Calculated properties

Sn$_{4}$Ge$_{11}$Si [No. 156], neutral missing germanium atom (site 1 of 11), 48-atom supercell, referenced to the pure elements by GGA-PBEsol → formation energy 2.30 eV
alpha-lead chloride (001) surface, t$_{film}$ = 10.0 Å by HSE06 hybrid DFT → average nearest-neighbor distance ⟨d$_{NN}$⟩ 2.781 angstrom, film thickness measured between the outermost atomic centers 8.569 angstrom, closest atom–atom distance 2.643 angstrom
CsRb$_{4}$I$_{5}$ [No. 166] by PET-OMat-S (machine-learned potential) (remark: without LO-TO splitting) → highest phonon wavenumber at q = 0 (without LO–TO splitting) 87 cm^-1
Ga$_{3}$AlN$_{3}$P [No. 6], neutral missing gallium atom (site 3 of 3), 32-atom supercell, referenced to the pure elements by MACE-MPA-0 (machine-learned potential) → formation energy 1.63 eV
Zr$_{4}$InC$_{2}$Se [No. 187], tin dopant on a zirconium site (site 2 of 2), 1-in-16 replacement by TM → D(E) averaged from about 0.4 eV below to about 0.4 eV above E$_{F}$ 0.310 states/eV per atom
Pt$_{3}$Zn$_{2}$, (0001)-cut slab, approximately 11 Å thick, {111} in cubic notation, with nickel replacing the outermost platinum by GGA-PBEsol → D(E) averaged from about 0.2 eV below to about 0.2 eV above E$_{F}$ 0.737 states/eV per atom
CaIrFeGe$_{2}$ (100) surface [No. 119], t$_{film}$ = 4.1 Å by SOGGA → E$_{vac}$ − E$_{F}$ 3.95 eV
MnFe2 [Fmmm], (001) surface, 6.0 Å film by r2SCAN meta-GGA → E$_{vac}$ − E$_{F}$ 4.90 eV
Sc$_{6}$PTe$_{3}$Se$_{2}$ [No. 12], molybdenum dopant on a scandium site (site 2 of 2), 1-in-18 replacement by MS-PBEl (remark: doubtful: it includes the strain energy of another functional's geometry) → substitution energy E$_{sub}$ 3.56 eV
SnGe3Si [Imm2], neutral Si vacancy (site 1 of 2), 30-atom cell by GGA-PBEsol → D(E) averaged from about 0.4 eV below to about 0.4 eV above E$_{F}$ 0.233 states/eV per atom
Pb$_{4}$Sn$_{3}$S$_{7}$ [No. 5] by HSE06 hybrid DFT → calculated width of the largest electronic gap close to E$_{F}$ 0.313 eV, calculated energy separation between the highest filled and lowest empty states 0.313 eV
MgSc2Zn [P4/mmm], (110) surface, 9.4 Å film by optB86b-vdW (remark: doubtful: it includes the strain energy of another functional's geometry) → surface energy σ 1.34 J/m2
Ca$_{2}$VIr$_{3}$ (10$\bar{1}$0) surface [No. 194], t$_{film}$ = 4.7 Å by r²SCAN+SOC (remark: doubtful: it includes the strain energy of another functional's geometry) → surface energy σ 1.57 J/m2
FeCoPI [No. 25] by GGA-PBEsol → D(E) averaged from about 0.2 eV below to about 0.2 eV above E$_{F}$ 0.601 states/eV per atom, avg. Fermi velocity v$_{F}$ 2.782 10⁵ m/s
Fe$_{4}$NiAl$_{5}$ (110) surface [No. 123], t$_{film}$ = 8.1 Å by HSE06 hybrid DFT → D(E) averaged from about 0.2 eV below to about 0.2 eV above E$_{F}$ 0.300 states/eV per atom, spin polarization around the Fermi energy -14.75 %, maximum site-projected spin moment 2.887 μ_B
BaCu$_{2}$Si [No. 59] by r²SCAN+SOC → D(E) averaged from about 0.2 eV below to about 0.2 eV above E$_{F}$ 0.337 states/eV per atom
La$_{6}$GeAs$_{3}$S$_{2}$ [No. 2], neutral germanium interstitial, 36 atoms/cell by DFT-LDA → D(E) averaged from about 0.4 eV below to about 0.4 eV above E$_{F}$ 0.309 states/eV per atom
SmOF [R-3m], (0001) surface, 12.8 Å film by r2SCAN meta-GGA → spin polarization around the Fermi energy 100 %, maximum site-projected spin moment 4.967 μ_B
LaAu$_{2}$Ge$_{2}$ [No. 129], neutral missing germanium atom (5-fold site), 30 atoms/cell by r2SCAN meta-GGA → D(E) averaged from about 0.4 eV below to about 0.4 eV above E$_{F}$ 0.392 states/eV per atom
Cu$_{3}$Mo$_{2}$O$_{9}$ [No. 2] by r²SCAN+rVV10 → maximum site-projected spin moment 0.686 μ_B; vs lab value: Cu3Mo2O9 (monoclinic P2_1/m, P21/m): ordered moment 0.69 μB (for Cu, 1.6 K, neutron powder diffraction)
thortveitite-type indium disilicate, yttrium dopant on an indium site, 1-in-8 replacement by r2SCAN meta-GGA → substitution energy E$_{sub}$ -5.44 eV
ScNbCo$_{2}$ [No. 123] by PBEsol+SOC → D(E) averaged from about 0.2 eV below to about 0.2 eV above E$_{F}$ 1.099 states/eV per atom, maximum site-projected spin moment 0.780 μ_B, magnitude of the largest atomic orbital magnetic moment 0.038 μ_B
Cs$_{3}$H$_{2}$Br [No. 164] by r²SCAN0 → calculated width of the largest electronic gap close to E$_{F}$ 4.576 eV, calculated energy separation between the highest filled and lowest empty states 4.576 eV
Li$_{2}$CuO$_{2}$ (lithium cuprate) [No. 12], magnesium dopant on a lithium site, 1-in-12 replacement by GGA-PBEsol → D(E) averaged from about 0.4 eV below to about 0.4 eV above E$_{F}$ 0.209 states/eV per atom, spin polarization around the Fermi energy -67.28 %, net spin magnetic moment per cell 4.999 μ_B, maximum site-projected spin moment 0.517 μ_B